## Sb2STe2, two-dimensional structure, +0.75% biaxial strain in its plane
GGA-PBEsol results
mean NN distance: 2.893 Å
thickness d from the bottommost to the topmost atom: 7.044 Å
minimum first-shell distance around Sb: 2.696 Å
d_max from Sb to its first coordination shell: 3.132 Å

## ScBa2NbO6 (scandium barium niobium oxide) (Amm2)
r²SCAN results
hole effective mass m_h* harmonically averaged over directions: 1.652 m₀

## T2-phase sodium niobate
SevenNet-0 (machine-learned potential) results
ΔE (vs. R3c phase): 15.72 meV atom⁻¹

## BaZrFe4P4 (barium zirconium iron phosphide) (C2/m), +1.6% biaxial strain in the (100) plane, other dimensions held
GGA-PBE results
remark: doubtful
energy relative to the unstrained structure: 8.335 meV atom⁻¹

## In (I4/mmm), +3.6% biaxial strain in the (001) plane
GGA-PBE results
mean atomic volume: 28 Å³ per atom
experiment: unstrained In (I4/mmm): volume 26.02 Å³/atom (diffraction)

## MnFeAs (manganese iron arsenide) (P-62m), +1.5% biaxial strain in the (10-10) plane
GGA-PBE results
net magnetization: 1.5 μB/atom

## 4H-ZnS (P63mc)
LDA results
lowest zone-centre optic mode frequency (negative when imaginary): 53.37 cm-1

## GaAlAsSb (R3m)
GGA-PBEsol results
formation energy from the elements: -0.2 eV/atom

## CsSnI2Br (Imma), C2/m order
GGA-PBEsol results
energy relative to the ordered P4/mmm structure: 2.352 meV atom⁻¹

## PbV2P4O14 (P-1)
GGA-PBE results
mass density: 4.027 g/cm3
mean NN distance: 1.624 Å
length of lattice vector a: 4.877 Å
unit-cell parameter b: 7.163 Å
length of lattice vector c: 8.059 Å
average distance from the Pb site to its 6 nearest neighbors: 2.666 Å
experiment: a = 4.804, b = 7.113, c = 7.898 Å (single crystal, single-crystal X-ray diffraction, on the paper's own axes)

## BaPbSn2O6 (Cm)
r²SCAN results
mean atomic volume: 14 Å³ per atom

## Ge2Sc2S2Te3 (Cm)
LDA results
m_e*: 0.64 m₀